Calculated properties

| compound | space group | system | theory | remark | result | experimental value |
|---|---|---|---|---|---|---|
| A-type gadolinium(III) oxide | - | +2.4% uniaxial strain along [0001] | LDA | - | magnetic moment 2.8 μB per atom | - |
| lutetium orthotantalate | P-4m2, no. 115 | at 1.5 GPa | PBE0@PBE | - | computed VBM–CBM gap 5.2 eV | - |
| carborundum | P-6m2, no. 187 | - | PBEsol | - | volume 9 A^3/atom | SiC (R3m): volume 10.35 Å³/atom (diffraction) |
| alpha-aluminium hydride | - | -2.4% biaxial strain in the (0001) plane | r2SCAN | doubtful | direction-averaged hole mass m_h (harmonic mean) 1.502 m₀ | - |
| TaNbNi6 | Pmm2 | - | PBE | - | cell length a 4.252 angstrom; unit-cell edge length b 5.113 angstrom; c-axis lattice parameter 4.552 angstrom; mass per unit volume 10.51 g/cm³; average nearest-neighbour interatomic distance 2.535 angstrom; minimum first-shell coordination distance d_min of Ta 2.560 angstrom | - |
| Hf2W3N5 | I4/mmm, no. 139 | - | LDA | - | volume 10 A^3/atom | - |
| WGe2SiO8 | Cmm2, no. 35 | - | PET-OMat-S (machine-learned potential) | - | polycrystalline shear modulus in the Voigt-Reuss-Hill approximation 125.1 GPa; Hill-averaged Young's modulus 317.1 GPa | - |
| TaCo6Ge6 | P6/mmm, no. 191 | - | PBEsol | - | computed VBM–CBM gap 0.0 eV | - |
| ordered GaTe0.25Se0.25S0.5 | P3m1, no. 156 | -2.4% biaxial strain in the (0001) plane | PBE+D3(BJ) | without LO-TO splitting | top zone-centre optical mode 345 cm-1 | - |
| Ba3HfTi2O9 | Amm2 | -1% uniaxial strain along [001] | PBE | - | electron effective mass 0.84 m₀ | - |
| ScTeCl | - | sheet | PBEsol | - | lowest zone-center optical phonon frequency (negative if imaginary) 31.77 cm-1 | - |
| RhCu | P-6m2, no. 187 | on the lattice of NiCu | r2SCAN | - | DOS within ~0.2 eV of E_F 1.158 states/eV per atom; mean Fermi speed 3.213 10⁵ m/s | - |
| Co2RuO4 | Imma, no. 74 | -2% uniaxial strain along [010] | PBE | - | magnetic moment 0.4 μB per atom | - |
| GaSbCl | P-3m1, no. 164 | - | LDA | - | computed VBM–CBM gap 0.0 eV | - |
| ordered Cs0.5Rb0.5Cl4 | Pc, no. 7 | -1.5% biaxial strain in the (100) plane | AM05 | - | computed VBM–CBM gap 2.5 eV | - |
| Ta3Sn | P63/mmc, no. 194 | - | SevenNet-0 (machine-learned potential) | - | formation energy per atom 0.0 eV per atom | - |